Computed values

At the PET-OMat-S (machine-learned potential) level, ordered Ta1.5Nb0.5W in P4/mmm, No. 123 (remark: without LO-TO splitting) shows a top optical phonon of 200 cm-1. At the PET-OMAD-S (machine-learned potential) level, PdCuGa2 in P4/mmm, No. 123 shows an energy of formation of -0.33 eV/atom. According to hybrid DFT (HSE06), CdHgZn4Se6 in P3m1, No. 156 has an energy of formation of -0.74 eV/atom. According to DFT (r2SCAN), Mo4AlPt3 in Amm2, No. 38 has a volume of 15.2 Å³/atom. At the RS-DDH level, GaVO4 in I-4, No. 82 shows a calculated band gap of 6.96 eV. At the vdW-DF3-opt1 level, RuGeSi in P-62m shows a density of states within about 0.2 eV of the Fermi level of 0.700 states/eV per atom. At the r2SCAN0 level, AlPSiS in P3m1, No. 156 shows a calculated band gap of 2.50 eV. According to RPA@r2SCAN, ordered Si0.75Ge0.25C in P-43m, No. 215 has an energy of formation of -0.19 eV/atom. According to r2SCAN0, orthorhombic CuGeO3 (remark: not the ground state) has a net moment of 0.20 μB/atom. According to OFR2, Zr5C2N3 in P-6m2 (on the lattice of Nb5C2N3) has a calculated band gap of 0.00 eV. According to DFT (PBEsol), Ba2ZnAsP in Ima2 (remark: doubtful) has a mean electronic relative permittivity of 10.63 and a long-wavelength refractive index (mean over directions) of 3.260. According to DFT (LDA), CsHg2GaSe4 in I222 has a volume of 29.7 Å³/atom. At the PBEsol+D3(BJ) level, RbNa2P in Pmmn, No. 59 shows a lowest optical phonon at the zone centre (negative if imaginary) of 45.22 cm⁻¹. At the DFT (PBEsol) level, In4Ga2P3As3 in P3m1, No. 156 shows a volume of 24.9 Å³/atom. At the HSEsol level, B2 NiMn in Pm-3m, No. 221 (remark: without LO-TO splitting) shows a top optical phonon of 266 cm-1. Measurements on unstrained IrO2 (P42/mnm) find a resistivity of 30 μΩ cm (295 K). According to DFT (PBEsol), IrO2 in P42/mnm, No. 136 (+2% uniaxial strain parallel to [100]) has a phonon-limited resistivity at 300 K of 8.1 μΩ cm.